Zr2ScRu3P3 in Amm2
functional: LDA
formation energy from the elements: -1.3 eV/atom

Cu3Au-type ZrIr3, (111) facet, 11.5 Å slab
functional: BLYP
work function φ: 4.0 eV

Li9Bi2Sb in Immm, No. 71, (001) facet, 21.0 Å slab
functional: PBEsol
ionization potential (IP): 3.9 eV

ordered Cs0.25Na0.75 in P4/mmm, No. 123
functional: PBEsol
formation energy from the elements: 0.0 eV/atom

tetragonal scheelite BiVO4, Ge-for-Bi substitution (Ge_Bi), 1 of 4 replaced
functional: r²SCAN
remark: doubtful
maximum local spin moment: 0.140 μ_B

ordered Si0.5Ge0.125Sn0.375 in R3m, No. 160, neutral Si-on-Ge antisite (SiGe), 32-atom supercell, referenced to the pure elements
functional: RPBE
remark: doubtful: it includes the strain energy of another functional's geometry
formation enthalpy: 0.0 eV

B32 LiAl, Ag-for-Li substitution (AgLi), 1 of 16 replaced
functional: PBE
density of states within about 0.4 eV of the Fermi energy: 0.182 states/eV per atom

TiBrCl in P4/nmm, (100) surface, 6.9 Å film
functional: PBEsol
ionization potential (IP): 4.2 eV

ordered GaSe0.75S0.25 in P3m1, No. 156, Sn-for-Ga substitution (SnGa) (site 2 of 4), 1 of 16 replaced
functional: PBE+D3(BJ)
energy of substitution: 1.5 eV

Mg3NP in Pnma, No. 62, neutral H in an interstitial position (H_i), 40-atom supercell, referenced to the pure elements
functional: LDA
remark: doubtful: it includes the strain energy of another functional's geometry
formation enthalpy: 1.1 eV

Ba4HfZrPb2O12 in I4/mmm, No. 139
functional: MACE-MPA-0 (machine-learned potential)
remark: doubtful: the cell and its end members may not have kept one structure
energy relative to the composition-weighted average of Ba2ZrPbO6 and Ba2HfPbO6 in their P4/mmm forms: -0.019 meV/atom

Hf6TaWC8 in I4/mmm, No. 139
functional: PET-OMAD-S (machine-learned potential)
formation energy from the elements: -0.8 eV/atom

WMoSeTe3 in P3m1, neutral Li interstitial, 24-atom cell
functional: rev-vdW-DF2
remark: doubtful
net μ_spin per cell: 0.252 μ_B
maximum local spin moment: 0.077 μ_B

ilmenite-type ZnSnO3 in R-3, (0001) surface, 9.5 Å film
functional: PBE+D3
surface formation energy: 0.9 J m⁻²

Mg4SnSiO8 in F-43m, No. 216
functional: PBE
remark: doubtful: it includes the strain energy of another functional's geometry
energy relative to the composition-weighted average of Mg2SnO4 and Mg2SiO4 in their Fd-3m forms: 29.81 meV/atom

ordered Si1.75Ge1.25N4 in P1, No. 1, Sb-for-Ge substitution (SbGe) (site 1 of 5), 1 of 5 replaced
functional: PBE+D3
net μ_spin per cell: 1 μ_B
maximum local spin moment: 0.468 μ_B

HfO2 in Pbca, No. 61, (001) facet, 10.1 Å slab
functional: optB88-vdW
ionization potential (IP): 7.6 eV

CsCNS in Pnma, No. 62, B-for-C substitution (BC), 12.5% B doping
functional: PBEsol
lattice parameter a: 7.931 angstrom
lattice parameter b: 6.242 angstrom
lattice parameter c: 8.274 angstrom
mean separation between the doped site and its nearest neighbour (NN): 1.316 angstrom
atomic volume change ΔΩ/Ω0: -0.074 %

rock salt PbSe in Fm-3m, No. 225, neutral F in an interstitial position (F_i), 32-atom cell, Pb-rich growth conditions
functional: PBE
formation enthalpy: -1.7 eV

Y2ScAlO6 in R3, neutral O vacancy (next to 1 Al, 1 Sc and 2 Y), 40-atom cell, from the pure elements
functional: r²SCAN
formation enthalpy: 7.0 eV

NiCuAl2 in Cm, No. 8, (010) facet, 4.4 Å slab
functional: PBE
work function φ: 4.4 eV

Mg4GeSiO8 in Ima2, No. 46, neutral vacant Mg site (VMg) (site 3 of 4), 28-atom supercell, referenced to the pure elements
functional: r²SCAN
remark: doubtful: it includes the strain energy of another functional's geometry
formation enthalpy: 9.3 eV

AlIn3AsSb3 in Amm2, No. 38
functional: PET-OMAD-S (machine-learned potential)
formation energy from the elements: -0.1 eV/atom

Ru3Al in Immm, No. 71
functional: SevenNet-l3i5 (machine-learned potential)
remark: doubtful: it relaxed to a cell whose proportions differ from the given one's by over 8%; without LO-TO splitting
top zone-centre optical mode: 296 cm-1

MgIn in P4/mmm, (110) surface, 9.1 Å film
functional: LDA
work function φ: 4.2 eV

ordered Sn0.5Ge0.5 in P63/mmc, No. 194, (10-10) facet, 17.8 Å slab
functional: PBE
mean nearest-neighbour distance: 2.878 angstrom
height difference between the highest and lowest nuclei in the film: 16.06 angstrom
shortest interatomic distance d_min: 2.839 angstrom

wurtzite AlN in P63mc, neutral Al vacancy, 48-atom cell
functional: PBEsol
calculated largest energy gap near the Fermi level: 3.239 eV
calculated HOMO-LUMO gap: 0.644 eV
measured: undoped AlN (2H, P63mc): band gap = 6.2 eV (direct)

Ti2SiGe in C2/m, (010) surface, 5.4 Å film
functional: PW91
density of states within about 0.2 eV of the Fermi energy: 0.858 states/eV per atom

O3-type NaCrS2, (11-20) facet, 7.1 Å slab
functional: PBEsol
net spin moment: 0.8 Bohr magnetons per atom

Ni3AgAl4 in Cmmm, No. 65
functional: LDA
calculated bandgap: 0.0 eV

3R-MoSe2 in R3m, No. 160, atomically thin sheet, 3 ML
functional: PBE+D3(BJ)
remark: doubtful
conduction band minimum below the vacuum level: 4.1 eV

EuCuAs in P63/mmc
functional: r²SCAN
maximum local spin moment: 6.492 μ_B
measured: ordered moment = 6.95 μB (hexagonal BeZrSi-type, for Eu, 1.5 K, powder neutron diffraction)